Simulation summary

crystal  space group  theory  average volume per atom [A^3/atom]  measured
ZnEuCl4  I41/a, tetragonal  r²SCAN+rVV10  24.4  -
InNi2Nd  Pmma, orthorhombic  r2SCAN  18.6  -
ZnCa2SbAs  P21/m, monoclinic  r²SCAN+rVV10  27.2  -
WCa2O5  P21/c, monoclinic  r2SCAN  12.8  -
VMn2Co3  Cmmm  r2SCAN  11.9  -
ZnPdRhCa2  Imm2, orthorhombic  r2SCAN  20.6  -
CdPdEu  Pnma, orthorhombic  r2SCAN  23.3  volume 23.61 Å³/atom (diffraction)
BiInCa  Cmcm, orthorhombic  r²SCAN+rVV10  32.1  -
Li2Ge2O5  Ccc2, orthorhombic  r2SCAN  12.5  -
Mn2RbCsBr6  C2/c, monoclinic  r²SCAN+U+rVV10  38.1  -
LaMgAg2  P63/mmc  r2SCAN  24.1  -
TaMoCN  Imm2  r2SCAN  10.6  -